formula, symmetry, system, functional, remark, result, observed
monoclinic NiAgCu4, Pm, -, DFT (PBE), -, electronic DOS in a window of about ±0.2 eV centered on the Fermi energy 0.391 states/eV per atom, -
tetragonal WTi2, I4/mmm, (001) plane strained biaxially by +1.5%, PBE+SOC, -, electronic DOS in a window of about ±0.2 eV centered on the Fermi energy 1.704 states/eV per atom; mean magnitude of the group velocity on the Fermi surface 2.412 10⁵ m/s, -
orthorhombic WMo, Cmme, (001) plane strained biaxially by -0.8%, DFT (PBE), -, electronic DOS in a window of about ±0.2 eV centered on the Fermi energy 0.548 states/eV per atom, -
Sn3SiGe4, P-43m, "+1.6% biaxial strain in the (001) plane, other dimensions held", r2SCAN meta-GGA, -, electronic DOS in a window of about ±0.2 eV centered on the Fermi energy 0.019 states/eV per atom, -
tetragonal PbSrRu2O6, P4mm, -, r2SCAN meta-GGA, -, electronic DOS in a window of about ±0.2 eV centered on the Fermi energy 0.258 states/eV per atom; spin polarisation of the electronic states near the Fermi level -65.56 %; maximum site-projected spin moment 1.172 μ_B, -
TbLaTe6, -, "two-dimensional crystal, under an in-plane biaxial strain of +1.6%", r2SCAN meta-GGA, -, electronic DOS in a window of about ±0.2 eV centered on the Fermi energy 0.254 states/eV per atom; spin polarisation of the electronic states near the Fermi level -7.61 %; maximum site-projected spin moment 5.967 μ_B, -
trigonal MnVSb2, P-3m1, -, WC, -, electronic DOS in a window of about ±0.2 eV centered on the Fermi energy 0.871 states/eV per atom; mean magnitude of the group velocity on the Fermi surface 2.213 10⁵ m/s; spin polarisation of the electronic states near the Fermi level 27.78 %; maximum site-projected spin moment 2.806 μ_B, -
La3TlC, Pm-3m, -, DFT (PBE), -, electronic DOS in a window of about ±0.2 eV centered on the Fermi energy 0.722 states/eV per atom; isotropic shear modulus μ (Hill approximation) 34.86 GPa; E_VRH 86.56 GPa; C11 103.3 GPa; C12 32.11 GPa; C44 34.37 GPa, -
hexagonal Pt4GeSi, P-6m2, 6 GPa, PBEsol+SOC, -, electronic DOS in a window of about ±0.2 eV centered on the Fermi energy 0.491 states/eV per atom, -
orthorhombic ZrTiSiGe, Pmm2, -, r²SCAN+rVV10, -, electronic DOS in a window of about ±0.2 eV centered on the Fermi energy 0.430 states/eV per atom, -
rhombohedral TaTiCN, R3m, -, AM05, -, electronic DOS in a window of about ±0.2 eV centered on the Fermi energy 0.327 states/eV per atom; mean magnitude of the group velocity on the Fermi surface 6.804 10⁵ m/s, -
orthorhombic Au4PbSiP4, Amm2, -, r2SCAN meta-GGA, -, electronic DOS in a window of about ±0.2 eV centered on the Fermi energy 0.249 states/eV per atom, -
tetragonal KTi2CP, P4mm, "(110)-plane biaxial strain: -2.25%, cell clamped out of plane", DFT (PBE), doubtful, electronic DOS in a window of about ±0.2 eV centered on the Fermi energy 0.311 states/eV per atom, -
Hf3Zr, Pmm2, +1.2% biaxial strain in the (010) plane, WC, -, electronic DOS in a window of about ±0.2 eV centered on the Fermi energy 0.820 states/eV per atom; mean magnitude of the group velocity on the Fermi surface 3.346 10⁵ m/s, -
trigonal SnGe6C, P3m1, -, GFN1-xTB (tight binding), -, electronic DOS in a window of about ±0.2 eV centered on the Fermi energy 0.174 states/eV per atom, -
Ni2Cu3Al5, P4/mmm, +4.5% shear strain between [001] and [100], DFT (PBE), -, electronic DOS in a window of about ±0.2 eV centered on the Fermi energy 0.230 states/eV per atom; strain energy per atom 8.081 meV per atom; σ_shear 4.604 GPa, -
half-Heusler MgAuSn, F-43m, -, SCAN, -, electronic DOS in a window of about ±0.2 eV centered on the Fermi energy 0.331 states/eV per atom; mean magnitude of the group velocity on the Fermi surface 10.41 10⁵ m/s, -
rhombohedral Sn2Si3Ge5, R3m, (11-20) plane strained biaxially by -0.75%, DFT (PBE), -, electronic DOS in a window of about ±0.2 eV centered on the Fermi energy 0.057 states/eV per atom; strain energy per atom 1.268 meV per atom; average in-plane stress (tensile positive) -1.006 GPa, -
La2CoCuSb4, P-4m2, -, WC, -, electronic DOS in a window of about ±0.2 eV centered on the Fermi energy 0.668 states/eV per atom; spin polarisation of the electronic states near the Fermi level -35.16 %; maximum site-projected spin moment 0.871 μ_B, -
tetragonal PtCd4, P4/nbm, -, DFT (PBEsol), doubtful, electronic DOS in a window of about ±0.2 eV centered on the Fermi energy 0.271 states/eV per atom, -
Ti2ZrMoC4, C2/m, "-1.5% biaxial strain in the (001) plane, other dimensions held", DFT (PBE), -, electronic DOS in a window of about ±0.2 eV centered on the Fermi energy 0.337 states/eV per atom; strain energy per atom 10.74 meV per atom; average in-plane stress (tensile positive) -10.56 GPa, -
Sn2TiTaO6, P4/mmm, -, r2SCAN meta-GGA, -, electronic DOS in a window of about ±0.2 eV centered on the Fermi energy 0.327 states/eV per atom, -
orthorhombic Ta2VTiSi4, Pmm2, -, DFT-LDA, -, electronic DOS in a window of about ±0.2 eV centered on the Fermi energy 0.462 states/eV per atom, -
hexagonal Ru9Pt, P-6m2, -, DFT (PBEsol), -, electronic DOS in a window of about ±0.2 eV centered on the Fermi energy 0.852 states/eV per atom, -
tetragonal BaCr2As2, I4/mmm, -, RPBE, -, electronic DOS in a window of about ±0.2 eV centered on the Fermi energy 0.796 states/eV per atom; maximum site-projected spin moment 2.677 μ_B, "ordered moment 1.88 μB (for Cr, at 2 K, by neutron diffraction, on a powder)"
trigonal GeSi4C4Sn, P3m1, -, GFN1-xTB (tight binding), -, electronic DOS in a window of about ±0.2 eV centered on the Fermi energy 0.084 states/eV per atom, -
B2 TiRh, -, -, DFT-LDA, -, electronic DOS in a window of about ±0.2 eV centered on the Fermi energy 1.468 states/eV per atom, -
tetragonal molybdenum monoarsenide (MoAs), I4_1md, at the lattice parameters of NbAs, DFT (PBE), -, electronic DOS in a window of about ±0.2 eV centered on the Fermi energy 0.772 states/eV per atom; mean magnitude of the group velocity on the Fermi surface 3.249 10⁵ m/s, -
trigonal AlB3N3As, P3m1, 2 GPa, r²SCAN+rVV10, -, electronic DOS in a window of about ±0.2 eV centered on the Fermi energy 0.198 states/eV per atom, -
hexagonal Ti3Co3Si2Ge, P-6, (0001) plane strained biaxially by +2%, DFT (PBEsol), -, electronic DOS in a window of about ±0.2 eV centered on the Fermi energy 0.860 states/eV per atom; spin polarisation of the electronic states near the Fermi level 8.07 %; maximum site-projected spin moment 0.325 μ_B; strain energy per atom 7.256 meV per atom; average in-plane stress (tensile positive) 3.863 GPa, -
trigonal NbMoN2, P-3m1, (0001) plane strained biaxially by -2%, DFT (PBE), -, electronic DOS in a window of about ±0.2 eV centered on the Fermi energy 0.388 states/eV per atom; mean magnitude of the group velocity on the Fermi surface 6.135 10⁵ m/s, -
HfNbSe4, -, sheet, LDA (VWN), doubtful, electronic DOS in a window of about ±0.2 eV centered on the Fermi energy 0.434 states/eV per atom, -